Computed values

When Br_S in WC-type HfS (on 1 of 18 sublattice sites) is calculated with r2SCAN+SOC, the density of states N(E) averaged over approximately EF ± 0.4 eV is 0.224 states/eV per atom.
When FeSi-type CoGe is calculated with hybrid DFT (HSE06), the calculated band gap is 0.0 eV. Experimentally, it has a band gap of 0 eV (metallic, no gap).
We ran DFT-PBEsol on Hg3HfS2Cl6 [P21/c] and found that its length of lattice vector a is 6.873 Å, its cell parameter along the b axis is 7.464 Å and its lattice constant c is 12.93 Å.
We ran hybrid DFT (HSE06) on a (010)-oriented surface of CrMoAs2 [Pmc21] (slab thickness = 6.2 Å) (remark: doubtful: it includes the strain energy of another functional's geometry) and found that its surface energy γ is 2.4 J/m².
When a (101)-oriented surface of RuCo4Al5 [P4/mmm] (slab thickness = 11.2 Å) is calculated with DFT (r2SCAN) (remark: doubtful), the density of states N(E) averaged over approximately EF ± 0.2 eV is 0.342 states/eV per atom, the DOS spin polarization near EF is 12.85 % and the maximum local spin moment is 1.901 μB.
When Pb_Ga (3-fold site) in Ba2Sr3InGa5 [P-6m2] (on 1 of 20 sublattice sites) is calculated with DFT (r2SCAN), the substitution energy is 0.0 eV.
We ran DFT-PBEsol on Mn substituting for Zn (site 1 of 2) in MgCd3Zn2O6 [Cm] (1 in 4) (remark: doubtful: the moment doesn't fit the electron count, so bands are partly filled on this k-mesh) and found that its cell spin magnetic moment is 4.67 μB and its maximum local spin moment is 3.711 μB.
When Cd substituting for Au in Au3NbTe4 [P-43m] (1 in 12) is calculated with mBEEF, the substitution energy is 0.9 eV.